DFT results

Ba4PtHg3 (Im-3m)
functional: r²SCAN+rVV10
net magnetization: 0.00 μB per atom

lanarkite-type dilead molybdate
functional: r²SCAN, averaged at 300 K
direction-averaged hole mass: 2.27 m₀

NaBiTeS (R3m)
functional: r²SCAN
theoretical direct gap Eg^dir: 1.86 eV

TlCrS2 (R-3m)
functional: r²SCAN+rVV10
theoretical energy gap: 0.00 eV

NiCuAl2Si2 (P-4m2)
functional: phonons alone in r²SCAN, at 300 K
electronic mean free path ℓ at room temperature calculated with r²SCAN: 28.8 nm

HfZr3Sb2 (P-4m2)
functional: GGA-PBEsol
net magnetization: 0.00 μB per atom

SrNiF6 (R-3), temperature: 300
functional: Boltzmann equation in PET-MAD (on a structure that the potential relaxed and DFT didn't)
mean phonon thermal conductivity κph at room temperature from the Peierls-Boltzmann equation with a learned interatomic potential: 2.20 W/m·K
maximum directional lattice thermal conductivity κ_lat at room temperature (BTE with MLIP force constants): 3.00 W/m·K
smallest principal value of the MLIP-based BTE lattice thermal conductivity tensor at room temperature: 1.90 W/m·K
highest-to-lowest directional ratio of lattice thermal conductivity κl at room temperature obtained by solving the BTE with a machine learning potential (MLP): 1.59
isotopically pure mean κL at room temperature (MLIP, BTE): 2.30 W/m·K
mode-averaged relative phonon linewidth ⟨Γ/ω⟩ (MLFF + BTE, 300 K): 2.9 %

ε-Fe2N (P-31m)
functional: r²SCAN
remark: the magnetic order is undecided
largest local moment: 2.66 Bohr magnetons
saturation magnetisation μ_0M_s: 0.73 T
modulus of the electron spin polarization P(EF): 7 %
energy advantage of parallel spin alignment over the best alternative arrangement: -15 meV per magnetic atom
observed: Fe2N (Pbcn): ordered moment 0.06 μB (for Fe, average moment per Fe); Fe2N (ζ, Pbcn): saturation moment per atom 0.033 μB (0 K)

Li3S2 (P2_1/c)
functional: r²SCAN
formation energy from the elements: -1.27 eV/atom

CaPdTl (P-62m)
functional: PBEsol, quasi-harmonic to first order
orientationally averaged linear TEC α at room temperature (GGA-PBEsol): 17.5 ×10⁻⁶ K⁻¹
DFT-PBEsol average linear TEC in the range 300–1000 K: 18.0 ×10⁻⁶ K⁻¹
average Grüneisen parameter at room temperature (PBEsol): 1.75

bismuth arsenate (Cmcm)
functional: HSE
theoretical direct gap Eg^dir: 4.92 eV

La3NpO8 (C2/c), element: Np
functional: harmonic phonons in HSE06 (as a correction to r²SCAN's)
HSE06-calculated single-axis √⟨u²⟩ of Np at T = 0 K: 0.0257 Å
HSE06-calculated single-axis √⟨u²⟩ of Np at T = 298 K: 0.065 Å

BaMgSn (P4/nmm)
functional: DFT-LDA
net magnetization: 0.00 μB per atom

Pd2CuZn (P4/mmm)
functional: r²SCAN
atomic volume: 13.5 Å3/atom

LiCa2SiN3 (C2/c)
functional: r²SCAN
formation energy from the elements: -1.22 eV/atom

BaPbBr3Cl (Pmc2_1)
functional: r²SCAN
formation energy from the elements: -1.90 eV/atom